DFT results

Q: What does DFT-r2SCAN give for Y<sub>2</sub>Ni<sub>3</sub>PtSi<sub>4</sub> (P-4m2, tetragonal)?
A: The volume per atom is 15 Å³/atom.

Q: What does r2SCAN+U give for CaFe2O(BO3)2 (R32)?
A: The volume per atom is 14 Å³/atom.

Task: estimate the DFT-r2SCAN result for 6H-Ba<sub>3</sub>LuRu<sub>2</sub>O<sub>9</sub>.
Answer: volume per atom 14 Å³/atom

Q: What does DFT-r2SCAN give for CaNiRh (Imma, orthorhombic)?
A: The volume per atom is 16 Å³/atom.

Task: estimate the DFT-r2SCAN result for YFeCo (P-6m2, hexagonal).
Answer: volume per atom 18 Å³/atom

Task: estimate the r2SCAN+rVV10 result for monoclinic RuHg2F6 (C2/m).
Answer: volume per atom 15 Å³/atom

Q: What does DFT-r2SCAN give for Y<sub>3</sub>Cu<sub>8</sub>Zn (R3m, rhombohedral)?
A: The volume per atom is 16 Å³/atom.

Q: What does DFT-r2SCAN give for Ag5Br2F5 (P-1)?
A: The volume per atom is 18 Å³/atom.

Task: estimate the DFT-r2SCAN result for ordered Y<sub>5</sub>Ge<sub>1.5</sub>Si<sub>1.5</sub> (P-62m, hexagonal).
Answer: volume per atom 25 Å³/atom

Q: What does DFT-r2SCAN give for Sc<sub>2</sub>RhGa<sub>5</sub> (I4/mmm, tetragonal)?
A: The volume per atom is 16 Å³/atom.

Task: estimate the r2SCAN+rVV10 result for CaAu<sub>4</sub>Bi<sub>4</sub> (I4/m, tetragonal).
Answer: volume per atom 26 Å³/atom

Task: estimate the DFT-r2SCAN result for Sr3Ag2Au3 (Cmcm).
Answer: volume per atom 26 Å³/atom

Q: What does r2SCAN+rVV10 give for AgGaP2Se6 (P-31c)?
A: The volume per atom is 24 Å³/atom.
Measurements on it find a volume of 23.44 Å³/atom (diffraction).

Task: estimate the r2SCAN+rVV10 result for C<sub>18</sub>H<sub>10</sub>Br<sub>2</sub>N<sub>2</sub>O<sub>4</sub> (P2<sub>1</sub>/c, monoclinic).
Answer: volume per atom 11 Å³/atom
Measurements on it find a volume of 11.87 Å³/atom (293 K, diffraction).

Q: What does DFT-r2SCAN give for CuSnP (P-6m2, hexagonal)?
A: The volume per atom is 19 Å³/atom.

Task: estimate the DFT-r2SCAN result for YIrPtSi<sub>2</sub> (P4/nmm, tetragonal).
Answer: volume per atom 17 Å³/atom

Q: What does r2SCAN+rVV10 give for Ba<sub>2</sub>SmUS<sub>6</sub> (P2<sub>1</sub>/c, monoclinic)?
A: The volume per atom is 28 Å³/atom.

Task: estimate the r2SCAN+rVV10 result for BaCuCrTe<sub>3</sub> (Cmcm, orthorhombic).
Answer: volume per atom 27 Å³/atom

Q: What does r2SCAN+rVV10 give for C<sub>4</sub>H<sub>6</sub>O<sub>3</sub>S<sub>2</sub> (P2<sub>1</sub>/c, monoclinic)?
A: The volume per atom is 11 Å³/atom.
Experiment gives it a volume of 11.58 Å³/atom (150 K, diffraction).

Task: estimate the r2SCAN+rVV10 result for NbI<sub>2</sub>F<sub>2</sub> (Immm, orthorhombic).
Answer: volume per atom 26 Å³/atom

Q: What does DFT-r2SCAN give for Ag<sub>5</sub>As (Amm2, orthorhombic)?
A: The volume per atom is 18 Å³/atom.

Task: estimate the r2SCAN+rVV10 result for ClF3 (Pnma).
Answer: volume per atom 14 Å³/atom
In experiments on ClF3 (P21/c), the volume is 16.09 Å³/atom (diffraction).

Q: What does DFT-r2SCAN give for CsAu(NH<sub>3</sub>) (C2/c, monoclinic)?
A: The volume per atom is 18 Å³/atom.

Task: estimate the DFT-r2SCAN result for La5Rh2 (C2/c).
Answer: volume per atom 30 Å³/atom

Q: What does r2SCAN+U give for LiCo(CO<sub>3</sub>)(PO<sub>4</sub>) (P2<sub>1</sub>, monoclinic)?
A: The volume per atom is 11 Å³/atom.

Q: What does DFT-r2SCAN give for Cr2Ru3Rh4 (P-1)?
A: The volume per atom is 13 Å³/atom.

Q: What does DFT-r2SCAN give for CaMgAl<sub>3</sub> (I-4m2, tetragonal)?
A: The volume per atom is 22 Å³/atom.

Task: estimate the DFT-r2SCAN result for KC3O5N4H (P-1).
Answer: volume per atom 12 Å³/atom
In the lab, KC3O5N4H (P-1) shows a volume of 12.18 Å³/atom (173 K, diffraction).

Q: What does DFT-r2SCAN give for Cu<sub>2</sub>NbAl (P4/mmm, tetragonal)?
A: The volume per atom is 14 Å³/atom.

Q: What does r2SCAN+rVV10 give for Pb<sub>2</sub>AcAgS<sub>4</sub> (Cmcm, orthorhombic)?
A: The volume per atom is 26 Å³/atom.

Q: What does DFT-r2SCAN give for Nb<sub>4</sub>VW<sub>5</sub> (P4/mmm, tetragonal)?
A: The volume per atom is 16 Å³/atom.

Task: estimate the r2SCAN+U result for BaCo2(AsO4)2 (P-1).
Answer: volume per atom 14 Å³/atom
In experiments on BaCo2(AsO4)2 (R-3), the volume is 13.08 Å³/atom (293 K, diffraction).